crystal, symmetry, system, measured, theory, remark, volume [Å³/atom]
In3Al2P5, R3m, "(11-20) biaxial strain, ε = -3%", -, PET-OMat-S (machine-learned potential), -, 23.2
CuAgSb2N4, I-4, -, -, MACE-MPA-0 (machine-learned potential), -, 14.8
bismuthinite (Bi2S3), Pnma, -2% uniaxial strain along [001], unstrained Bi2S3 (Pnma): volume = 25.11 Å³/atom (diffraction), r²SCAN+D3(BJ), -, 24.8
Te, Pm-3m, -, Te (P3121): volume = 33.99 Å³/atom (diffraction), PBEsol+D3(BJ), -, 30.0
AgCu7, Fm-3m, -, -, MACE-MPA-0 (machine-learned potential), -, 12.9
HfSn2S6, P-31m, -, -, MACE-MPA-0+D3(BJ) (machine-learned potential), -, 22.3
Ga4NAs3, Cm, -, -, r2SCAN, -, 19.5
Ba2NCl, R-3m, -, -, vdW-DF2, -, 29.5
BaSrRhH5, Imm2, uniaxial strain ε = -1.2% along [100], -, MS2, -, 14.8
hexagonal lanthanum oxysulphide, P-3m1, "(0001) biaxial strain, ε = +3%", unstrained La2O2S (P-3m1): volume = 19.70 Å³/atom (diffraction), PBEsol, -, 19.9
Mn4GaC2As, P-6m2, external pressure of 3 GPa, -, PBEsol, -, 10.6
Ag7Ni2, I4/mmm, starting from the Immm structure, -, SOGGA11, -, 17.0
HfRhPtZn, I-4m2, -, -, r2SCAN, -, 15.5
WMo2TiSe8, P3m1, -, -, rVV10, -, 21.7
RbKHfCl6, I-4, -, -, PBEsol, -, 28.4
α-quartz silicon(IV) oxide, P3_121, -, volume = 13.03 Å³/atom (diffraction), rigid-ion Morse (force field), -, 12.7
Sn4SSeTe2, Cmmm, -, -, PET-OMAD-S (machine-learned potential), -, 28.3
Ni3In, Pm-3m, -, -, r2SCAN, -, 12.7
In4BAs3Sb2, Cm, -, -, r2SCAN, -, 27.4
Sr3GeO, Pnma, -, volume = 25.73 Å³/atom (diffraction), PBEsol, -, 25.2
Ba4PBiO, I4mm, -, -, MACE-MPA-0 (machine-learned potential), -, 35.6
Cd3MgO4, Cmmm, -, -, MACE-MPA-0 (machine-learned potential), -, 12.7
Ti6Al3C2N, P6322, +0.75% biaxial strain in the (0001) plane, -, PET-OMat-S (machine-learned potential), -, 13.9
MnGeSb2O8, Cmmm, -, -, r2SCAN, not the ground state, 11.1